ordered Ge$_{0.5}$Si$_{0.5}$O$_{2}$ (P2$_{1}$/c, #14), +0.5% uniaxial strain parallel to [010]
functional: DFT (PBEsol)
mean electron mass: 0.36 electron masses

4H-silicon carbide (P6$_{3}$mc, #186)
functional: DFT (PBEsol)
theoretical smallest direct gap: 3.234 eV
expt.: SiC (3C, F-43m): smallest direct gap 6.0 eV (298 K)

NaCl-type lanthanum arsenide, +1.5% strain along [110], no Poisson relaxation
functional: MACE-MPA-0 (machine-learned potential)
lowest optical phonon at the zone centre (negative if imaginary): 110.7 cm⁻¹

trigonal lithium niobate, +0.8% uniaxial strain parallel to [11$\bar{2}$0]
functional: HSE06 hybrid DFT
theoretical band gap: 4.87 eV
expt.: unstrained LiNbO3 (R3c): band gap 4.0 eV (approximate value)

strontium titanate (P6$_{3}$/mmc, #194), +1% uniaxial strain parallel to [1$\bar{1}$00]
functional: r2SCAN meta-GGA
volume: 12.4 Å³ per atom
expt.: unstrained SrTiO3 (Pm-3m): volume 11.91 Å³/atom (diffraction)

ordered Mg$_{0.5}$Zn$_{0.5}$Se (P6$_{3}$mc, #186)
functional: HSE06@PBE
theoretical smallest direct gap: 2.792 eV

CuSnO2, sheet, -1% uniaxial strain along a shortest lattice vector
functional: PBE+D3(BJ)
energy relative to the unstrained cell: 0.621 meV/atom
uniaxial stress, positive in tension: -0.560 N/m

Cd$_{5}$ZnSSe$_{5}$ (Cm, #8), +2.4% uniaxial strain parallel to [010]
functional: r2SCAN meta-GGA
theoretical band gap: 1.11 eV

edgarbaileyite (Hg$_{6}$Si$_{2}$O$_{7}$), -1% uniaxial strain parallel to [010]
functional: CHGNet 0.3.0 (machine-learned potential)
volume: 18.6 Å³ per atom
expt.: unstrained Hg6Si2O7 (C2/m): volume 16.74 Å³/atom (diffraction)

HfCo$_{3}$Al$_{2}$ (P6/mmm, #191)
functional: DFT (PBE)
net moment: 0.10 μB per atom

ThRu$_{2}$ (Fd$\bar{3}$m, #227)
functional: SCAN
theoretical band gap: 0.00 eV
expt.: band gap 0 eV (a metal, no gap)

Pb$_{2}$GaSbO$_{6}$ (P4/mmm, #123), +1.5% uniaxial strain parallel to [110]
functional: DFT (PBEsol)
volume: 12.6 Å³ per atom

TiMo$_{3}$ (R$\bar{3}$m, #166)
functional: PET-OMAD-S (machine-learned potential)
remark: without LO-TO splitting
top optical phonon: 280 cm⁻¹

rock-salt scandium nitride (Fm$\bar{3}$m, #225), external pressure of 15 GPa
functional: DFT-LDA
density of states within about 0.2 eV of the Fermi level: 0.040 states/eV per atom

t-hafnium oxide, +3% equibiaxial strain in (001)
functional: DFT (PBE)
mean electron mass: 0.77 electron masses

Nb2O5 (I4/mmm)
functional: PET-MAD-S 1.6 (machine-learned potential)
volume: 18.8 Å³ per atom
expt.: Nb2O5 (C2/c): volume 11.91 Å³/atom (diffraction)

NaPdCdGa$_{2}$ (P4/nmm, #129)
functional: rev-vdW-DF2
remark: doubtful: it includes the strain energy of another functional's geometry
energy of formation: -0.24 eV per atom

InAlO3 (Imma)
functional: optB88-vdW
volume: 10.2 Å³ per atom

A-type Y2O3 (P-3m1)
functional: DFT (PBEsol)
remark: without LO-TO splitting
top optical phonon: 505 cm⁻¹
expt.: Y2O3 (Ia-3): highest zone-centre phonon 592 cm⁻¹ (powder, Raman)

PtCoSi$_{2}$ (P2$_{1}$, #4)
functional: DFT (PBE)
density of states within about 0.2 eV of the Fermi level: 0.405 states/eV per atom

B$_{4}$AlNAs$_{4}$ (R3m, #160), at the lattice parameters of B$_{4}$AlNP$_{4}$
functional: DFT (PBEsol)
theoretical smallest direct gap: 1.288 eV

ordered Ga$_{0.25}$Al$_{0.75}$Sb$_{0.5}$As$_{0.5}$ (Pm, #6), +1% uniaxial strain parallel to [010]
functional: DFT (PBEsol)
energy relative to the unstrained cell: 0.686 meV/atom
uniaxial stress, positive in tension: 0.871 GPa

ordered YNi$_{4}$Ga$_{0.5}$Al$_{0.5}$ (Cmmm, #65), +1% equibiaxial strain in (010)
functional: DFT-LDA
density of states within about 0.4 eV of the Fermi level: 0.659 states/eV per atom

In4SeS3 (P-3m1)
functional: DFT-LDA
theoretical band gap: 0.50 eV